Calculated properties

* calcium beryllium arsenide CaBe<sub>2</sub>As<sub>2</sub> (space group P-3m1), (11-20) surface, film thickness 3.9 Å: WC calculated electronic band gap 2.16 eV
* α-H<sub>2</sub>Mg (1 0 0) surface (space group P4<sub>2</sub>/mnm), film thickness 6.8 Å: DFT-PBE calculated electronic band gap 3.21 eV
* As<sub>2</sub>O<sub>3</sub> (space group P2<sub>1</sub>/c), freestanding sheet, 1L: HSE06@PBE calculated electronic band gap 5.19 eV; vs experiment: bulk As2O3 (phase not stated): band gap = 4.0 eV
* rhombohedral In<sub>2</sub>O<sub>3</sub> (0001) surface, film thickness 14.6 Å: DFT-r2SCAN calculated electronic band gap 1.78 eV; vs experiment: bulk In2O3 (corundum (α), R-3c): optical gap = 3.7 eV
* SSeSi (space group P3m1), freestanding sheet, layer count 5: r2SCAN+rVV10 (remark: doubtful: so small a gap may close between the k-points) calculated electronic band gap 0.09 eV
* KAgHN (space group R3m): DFT-PBE calculated electronic band gap 0.00 eV
* MgYTl intermetallic (space group P-62m), (10-10) surface, film thickness 13.1 Å: DFT (LDA) calculated electronic band gap 0.00 eV
* MoSSe (space group P3m1), freestanding sheet, layer count 2: rev-vdW-DF2 calculated electronic band gap 1.20 eV; vs experiment: MoSSe (P3m1): optical gap = 1.78 eV (film, 1 layer, 0 K, photoluminescence of the neutral exciton)